DFT results

Q: What does LDA give for AlB2-type PuB2 (space group P6/mmm) (+2% uniaxial strain along [0001]) (remark: not the ground state)?
A: The density of electronic states g(E) within roughly 0.2 eV on either side of the Fermi level is 1.823 states/eV per atom, the Fermi velocity averaged over the Fermi surface is 1.464 10⁵ m/s, the spin polarisation of the electronic states near the Fermi level is 67.02 %, the maximum site-projected spin moment is 3.539 μB, the ΔE vs. the undeformed cell is 4.688 meV/atom and the uniaxial stress σ (positive in tension) is 6.986 GPa.

Q: What does r²SCAN give for CoCu5 (space group P2/m)?
A: The net magnetization is 0.30 μB per atom.

Task: estimate the GGA-PBEsol result for Sn4SSe3 (space group #12) (uniaxially strained by -1.6% along [001]).
Answer: cell volume per atom 25.4 Å3/atom

Task: estimate the r2SCAN+D3(BJ) result for C7H5Br2NO2 (space group #2) (uniaxially strained by -1.5% along [001]) (remark: doubtful).
Answer: average electron effective mass 5.66 m_0

Q: What does HSE give for Nb11W (space group Immm) (at 5 GPa)?
A: The density of electronic states g(E) within roughly 0.4 eV on either side of the Fermi level is 1.060 states/eV per atom.

Task: estimate the rev-vdW-DF2+SOC result for the iron palladium selenide FePdSe4 (space group #12) (parallel (FM) spin order).
Answer: net magnetization 0.20 μB per atom

Task: estimate the r2SCAN+D3(BJ) result for Cl (space group #64) (remark: doubtful).
Answer: mh* (harmonic average over directions) 4.017 m_0

Q: What does PET-OMat-S+D3(BJ) (machine-learned potential) give for C2N2 (space group #61) (+1% (001) biaxial strain)?
A: The ΔE vs. the undeformed cell is 0.188 meV/atom and the mean biaxial stress (tension positive) is 0.161 GPa.

Q: What does rev-vdW-DF2 give for the Pt-Zn compound Pt5Zn3 (space group #55)?
A: The calculated band-gap energy is 0.00 eV.

Q: What does EAM (force field) give for the Ti-Mo compound TiMo7 (space group #65) (-3% biaxial strain in (100), no Poisson relaxation)?
A: The ΔE vs. the undeformed cell is 51.66 meV/atom and the mean biaxial stress (tension positive) is -18.59 GPa.

Q: What does r²SCAN give for PdIn (space group Pm-3m) (+2.4% biaxial strain in the (110) plane)?
A: The volumetric mass density is 10.25 g/cm³, the average nearest-neighbor distance is 2.812 Å, the shortest In–neighbor distance in the first coordination shell is 2.812 Å, the d_max from In to its first coordination shell is 2.901 Å and the ε⊥ (normal to the (110) plane) is -2.399 %.

Q: What does SevenNet-0 (machine-learned potential) give for Sc2InSbO6 (space group R3)?
A: The minimum optical phonon frequency ω_min at the Γ point (imaginary modes negative) is 84.69 cm⁻¹.

Q: What does HSE give for the Sc-Co compound Sc4Co3 (space group #166)?
A: The bulk modulus is 102 GPa.

Task: estimate the vdW-DF3-opt1 result for HfW4Si3C8 (space group #156) (remark: doubtful: it includes the strain energy of another functional's geometry).
Answer: heat of formation 0.27 eV atom⁻¹

Q: What does r2SCAN+D3(BJ) give for the calcium lead chloride Ca2PbCl6 (space group #163)?
A: The average electron effective mass is 2.82 m_0.

Q: What does DD-r2SCANH give for C8H4N2S2 (space group #14) (under 6 GPa)?
A: The calculated minimum vertical band gap is 4.151 eV.

Task: estimate the PET-OMat-S (machine-learned potential) result for the Pt-Co-Ni compound PtCo3Ni (space group #160) (uniaxially strained by +1.5% along [010]).
Answer: cell volume per atom 12.2 Å3/atom

Q: What does MACE-MPA-0 (machine-learned potential) give for the tin platinum oxide SnPtO4 (space group #109)?
A: The C44 is 77.59 GPa, the ν (Hill average) is 0.324, the vL (polycrystal) is 5.552 km s⁻¹, the speed of sound (shear waves, polycrystal) is 2.835 km s⁻¹ and the Debye temperature ΘD from the average sound velocity is 413.0 K.

Task: estimate the r2SCAN+D3(BJ) result for C3Cl3BrN2S3 (space group P21/m) (remark: doubtful).
Answer: mh* (harmonic average over directions) 3.718 m_0

Q: What does r²SCAN give for the cesium magnesium cadmium silicide Cs4MgCdSi2 (space group #12)?
A: The mh* (harmonic average over directions) is 0.762 m_0, the shear modulus (VRH average) is 5.46 GPa, the Young's modulus (Voigt–Reuss–Hill average) is 14.46 GPa, the ν (Hill average) is 0.325 and the vL (polycrystal) is 2.411 km s⁻¹.

Task: estimate the TASK result for HfSn3S7Se (space group #160).
Answer: average electron effective mass 0.44 m_0

Q: What does GGA-PBEsol give for the scandium titanium nitride Sc2Ti6N (space group #225) (uniaxially strained by +3% along [001])?
A: The cell volume per atom is 16.4 Å3/atom.

Q: What does HSE give for the manganese iron germanide MnFe2Ge3 (space group #65) (remark: doubtful)?
A: The bulk modulus is 86 GPa.

Task: estimate the PET-MAD-S 1.6 (machine-learned potential) result for La4PSe3 (space group #139) (remark: without LO-TO splitting).
Answer: ω_max(Γ) 253 cm⁻¹

Q: What does LDA give for C5FeO5 (space group #15) (under 6 GPa) (remark: doubtful)?
A: The mh* (harmonic average over directions) is 3.261 m_0.

Task: estimate the TASK result for the yttrium aluminum oxide YAlO3 (space group #167).
Answer: calculated band-gap energy 6.50 eV

Task: estimate the r²SCAN result for SrNa2S2 (space group P-3m1) (on the lattice of SrAg2S2).
Answer: average nearest-neighbor distance 2.722 Å and ⟨dNN⟩ (Na site, 4-fold coordination) 2.681 Å

Task: estimate the GGA-PBEsol result for GeSi3O8 (space group #65) (keeping the SnSi3O8 lattice) (remark: without LO-TO splitting).
Answer: ω_max(Γ) 817 cm⁻¹

Q: What does r²SCAN give for BaLa4Y4 (space group I4/mmm) (on the lattice of BaEu4Y4)?
A: The density of electronic states g(E) within roughly 0.2 eV on either side of the Fermi level is 1.677 states/eV per atom, the shear modulus (VRH average) is 11.52 GPa, the Young's modulus (Voigt–Reuss–Hill average) is 29.48 GPa, the C11 is 37.91 GPa, the C12 is 6.29 GPa and the C13 is 21.12 GPa.

Q: What does optB88-vdW give for C6Br4O6Ru2 (space group #12) (under +3.6% shear between [100] and [010]) (remark: doubtful)?
A: The average electron effective mass is 3.70 m_0.

Task: estimate the HISS result for the Ni-Pt compound NiPt (space group #10) (uniaxially strained by +1% along [001]).
Answer: net magnetization 0.71 μB per atom
Experiment gives unstrained Ni0.5Pt0.5 (alloy, Fm-3m) a saturation moment per atom of 0.22 μB (average moment per atom).

Q: What does HSE give for K2TeCl4I2 (space group I4/m)?
A: The cell volume per atom is 36.5 Å3/atom.